monoclinic ordered Hf0.25Ti0.75C (space group C2/m, monoclinic) by r2SCAN meta-GGA -> V/N 10.8 Å^3/atom
monoclinic SnSi5Ge5C (space group Pm, monoclinic), -2% uniaxial strain along [100] by GFN1-xTB (tight binding) -> V/N 21.0 Å^3/atom
cubic FeCo2Si (space group Fm-3m, cubic) by DFT (PBEsol) -> V/N 10.7 Å^3/atom
beta-NiZn (space group Pm-3m, cubic), -1.2% uniaxial strain along [001] by r2SCAN meta-GGA -> V/N 11.6 Å^3/atom; vs experiment: unstrained NiZn (Pm-3m): volume 12.30 Å³/atom (diffraction)
hexagonal CaCuP (space group P63/mmc, hexagonal), +0.5% biaxial strain in the (0001) plane by DFT (PBEsol) (remark: doubtful: the cell may not be fully relaxed) -> V/N 17.9 Å^3/atom
tetragonal Mg2BiTaN4 (space group I-4m2, tetragonal) by PET-OMat-S (machine-learned potential) -> V/N 12.4 Å^3/atom
CdSnO2 (space group P4mm), at 0.5 GPa by DFT-LDA -> V/N 15.8 Å^3/atom
orthorhombic Pb2ZrCrO6 (space group Pmm2, orthorhombic) by PBE+U -> V/N 13.9 Å^3/atom
cubic Te (space group Pm-3m, cubic) by DFT (PBEsol) -> V/N 31.2 Å^3/atom; vs experiment: Te (P3221): volume 33.77 Å³/atom (diffraction)
rhombohedral TaSi4C3Ge2 (space group R3m, rhombohedral) by rev-vdW-DF2 -> V/N 14.2 Å^3/atom
GaAlTe3 (space group Cm) by DFT (PBEsol) -> V/N 28.2 Å^3/atom
cubic ordered Mg0.5Zn0.5Sc2Se4 (space group F-43m, cubic), -2% biaxial strain in the (001) plane by DFT (PBEsol) -> V/N 23.4 Å^3/atom
CuAu-ordered Al0.5Ga0.5N by WC -> V/N 11.0 Å^3/atom
orthorhombic Bi3AlO6 (space group Imm2, orthorhombic) by DFT (PBEsol) -> V/N 14.4 Å^3/atom
NbW (space group Cmmm), at 12 GPa by DFT (PBEsol) -> V/N 15.7 Å^3/atom
beta-NaS by DFT (PBEsol) -> V/N 21.7 Å^3/atom; vs experiment: NaS (R-3m): volume 26.23 Å³/atom (diffraction)
cubic Au (space group Fm-3m, cubic) by r2SCAN meta-GGA -> V/N 17.6 Å^3/atom; vs experiment: volume 16.96 Å³/atom (diffraction)
tetragonal ordered In0.5Ga0.5YN2 (space group P-42m, tetragonal) by DFT (PBEsol) -> V/N 15.7 Å^3/atom
trigonal Hg3SeTe2 (space group P3m1, trigonal) by DFT (PBEsol) -> V/N 32.7 Å^3/atom
rutile HfO2 by CHGNet 0.3.0 (machine-learned potential) -> V/N 12.7 Å^3/atom; vs experiment: HfO2 (P21/c): volume 11.53 Å³/atom (diffraction)
tetragonal Ag2CuAl9 (space group P4/mmm, tetragonal), +2.4% biaxial strain in the (001) plane by DFT (PBE) -> V/N 16.8 Å^3/atom
tetragonal ScAg2 (space group I4/mmm, tetragonal) by PET-OMat-S (machine-learned potential) -> V/N 19.0 Å^3/atom
tetragonal Pb2TiTaO6 (space group I4/m, tetragonal) by MACE-MPA-0 (machine-learned potential) -> V/N 13.2 Å^3/atom
monoclinic YScTi2O7 (space group C2, monoclinic), +1% uniaxial strain along [100] by DFT (PBEsol) -> V/N 13.7 Å^3/atom